Task: estimate the PET-OMat-S (machine-learned potential) result for Ir2NiGa (P4/mmm, No. 123).
Answer: volume 13.4 Å³ per atom

Task: estimate the PET-OMat-S (machine-learned potential) result for V7Re (I4/mmm, No. 139).
Answer: volume 13.6 Å³ per atom

Q: What does MS0 give for HgZn3SeTe3 (P3m1, No. 156)?
A: The volume is 28.4 Å³ per atom.

Q: What does r²SCAN give for Ca2Os2Si2C (C2/m, No. 12)?
A: The volume is 17.4 Å³ per atom.

Task: estimate the GGA-PBEsol result for B1 zinc(II) selenide (biaxially strained by +3% in the (001) plane).
Answer: volume 19.0 Å³ per atom
Measurements on unstrained ZnSe (F-43m) find a volume of 22.55 Å³/atom (diffraction).

Q: What does HISS give for Zn2Hg4Se5Te (P3m1) (+1% biaxial strain in the (10-10) plane)?
A: The volume is 28.0 Å³ per atom.

Q: What does HISS give for VRh3 (Pm-3m)?
A: The volume is 13.1 Å³ per atom.
As measured, VRh3 (Pm-3m) has a volume of 13.66 Å³/atom (diffraction).

Q: What does SevenNet-l3i5 (machine-learned potential) give for V4Cr (I4/m, No. 87)?
A: The volume is 13.0 Å³ per atom.

Q: What does r2SCANh+SOC give for CuHg2AlTe4 (I-42m, No. 121)?
A: The volume is 30.8 Å³ per atom.

Q: What does LDA give for Rb2BeO2 (I4/mmm)?
A: The volume is 19.3 Å³ per atom.

Task: estimate the GGA-PBEsol result for Mn3CdTe4 (P-43m) (remark: not the ground state).
Answer: volume 31.4 Å³ per atom

Task: estimate the SevenNet-l3i5 (machine-learned potential) result for ZnZrIrNi (F-43m, No. 216).
Answer: volume 15.4 Å³ per atom

Task: estimate the r2SCAN+rVV10 result for SnPb4Se4Te (R3m, No. 160).
Answer: volume 29.5 Å³ per atom

Task: estimate the r²SCAN result for Zr6Cr3NiIr2 (Cmmm, No. 65).
Answer: volume 17.4 Å³ per atom

Task: estimate the GGA-PBEsol result for PdNi2Ge4 (R-3m, No. 166) (biaxially strained by +4.5% in the (0001) plane).
Answer: volume 16.0 Å³ per atom

Task: estimate the HSE06 result for beta-cristobalite silicon dioxide (I-42d, No. 122) (uniaxial strain ε = +2% along [100]).
Answer: volume 15.9 Å³ per atom
Experiment gives unstrained SiO2 (P3121) a volume of 12.62 Å³/atom (diffraction).

Task: estimate the OFR2 result for NiTeO (P4/nmm, No. 129).
Answer: volume 17.7 Å³ per atom

Task: estimate the GGA-PBEsol result for RhPt5 (C2/m, No. 12) (uniaxial strain ε = +1.2% along [100]).
Answer: volume 14.8 Å³ per atom

Task: estimate the r²SCAN result for Na2TlPO4 (Imm2).
Answer: volume 14.8 Å³ per atom

Task: estimate the r²SCAN result for MgCdO2 (I-42d) (at 12 GPa).
Answer: volume 11.7 Å³ per atom

Task: estimate the PET-OMAD-S (machine-learned potential) result for InGa2Sb2As (Imm2).
Answer: volume 28.3 Å³ per atom

Task: estimate the r2SCAN+SOC result for TaWB2 (C2, No. 5).
Answer: volume 10.7 Å³ per atom

Task: estimate the LDA result for InAl2PAs2 (I-4m2, No. 119) (uniaxial strain ε = -2% along [110]).
Answer: volume 22.9 Å³ per atom

Task: estimate the BLYP result for SrZrBi2O8 (C2/m, No. 12).
Answer: volume 15.6 Å³ per atom

Q: What does r²SCAN give for Cu2HgTiSe4 (I-42m, No. 121)?
A: The volume is 23.4 Å³ per atom.

Q: What does B3LYP give for ZnTlAlSe3Te (P1, No. 1) (biaxially strained by -1% in the (001) plane)?
A: The volume is 29.5 Å³ per atom.

Task: estimate the PET-OMat-S (machine-learned potential) result for IrPtSn4 (P4/mmm, No. 123) (biaxially strained by +0.8% in the (001) plane).
Answer: volume 22.9 Å³ per atom

Q: What does PET-OMat-S (machine-learned potential) give for Pb3GeSe4 (P4/mmm, No. 123)?
A: The volume is 28.4 Å³ per atom.

Q: What does vdW-DF-C09 give for Ba4ZnCd (Cmmm, No. 65) (remark: doubtful: it relaxed to a cell whose proportions differ from the given one's by over 8%)?
A: The volume is 37.5 Å³ per atom.

Task: estimate the SevenNet-l3i5 (machine-learned potential) result for Sr3In4O9 (R32, No. 155).
Answer: volume 15.2 Å³ per atom

Q: What does rev-vdW-DF2 give for Ga2TeSe (R3m, No. 160) (biaxially strained by +3% in the (0001) plane)?
A: The volume is 28.8 Å³ per atom.

Task: estimate the r²SCAN result for ZnSbAs (P3m1).
Answer: volume 21.6 Å³ per atom